Ir₃Si (I4/mcm), Ge incorporated on the Si sublattice (GeSi), x_Ge = 12.5% by optPBE-vdW => density of states within about 0.4 eV of the Fermi level 0.654 states/eV per atom
BrClCs₂F₁₂ (R-3) by hybrid DFT (HSE06) => calculated band gap 4.8 eV
C₂NZr₆ (P-31m), Ti incorporated on the Zr sublattice (TiZr), sublattice concentration 1/18 by hybrid DFT (HSE06) (remark: doubtful: the cells may differ in a second way, such as a distortion that only some of them made, so their differences needn't come from the stated change) => density of states within about 0.4 eV of the Fermi level 0.514 states/eV per atom
AgGaAl5 (P4/mmm) by WC => density of states within about 0.4 eV of the Fermi level 0.382 states/eV per atom
CsH₄KPd (I-4m2) by PET-MAD-S 1.6 (machine-learned potential) => elastic constant C44 3.33 GPa, Poisson's ratio (Hill average) 0.349, longitudinal speed of sound in a polycrystal 2.555 km/s, transverse speed of sound in a polycrystal 1.230 km/s, elastic Debye temperature 146.8 K
Ti2Br3ClI2 (Pm) by DFT (LDA) (remark: doubtful: it includes the strain energy of another functional's geometry) => formation energy -1.7 eV per atom
Hf3Co4Ge2Si2 (Immm) by hybrid DFT (HSE06) => density of states within about 0.4 eV of the Fermi level 0.359 states/eV per atom
cobalt phosphoselenide (Pca2₁) by TM => calculated smallest direct gap 1.369 eV
BaAg2VSe4 (I222) by hybrid DFT (HSE06) => net magnetic moment 0.1 μB per atom
MoRhZr₆ (I4/mmm), (100) surface plane, thickness t = 9.3 Å by hybrid DFT (HSE06) => density of states within about 0.2 eV of the Fermi level 0.861 states/eV per atom
Hf₄SSe₉Ta (P1), neutral vacant Hf site (VHf) (site 2 of 4), 30-atom host supercell, chemical potentials taken from the elemental phases by rVV10 (remark: doubtful: the cell, or its vacuum, may be too small for this result) => formation energy 5.0 eV
VMo4Si10 (I4/mmm) by SevenNet-0 (machine-learned potential) => bulk modulus 196 GPa
Ga₂NbV₂ (C2/m), (001) surface plane, thickness t = 9.7 Å by DFT (r2SCAN) => density of states within about 0.2 eV of the Fermi level 0.658 states/eV per atom, spin polarisation near the Fermi level 31.88 %, largest spin moment on one atom 2.393 μB
Cd₂Hg₄SSe₅ (P1) by Stillinger-Weber (force field) => bulk modulus 54 GPa
HfSnTe₂ (P4mm) by DFT (r2SCAN) (remark: doubtful: it includes the strain energy of another functional's geometry) => energy of mixing from HfTe and SnTe in the P4/nmm structure 235.3 meV/atom
Bi₄Ce₃Pt₃ (I-43d) by hybrid DFT (HSE06) => calculated widest gap near the Fermi level 0.700 eV, calculated gap between filled and empty levels 0.700 eV [expt.: band gap 0.01 eV (roughly, a Kondo gap, at an unstated temperature)]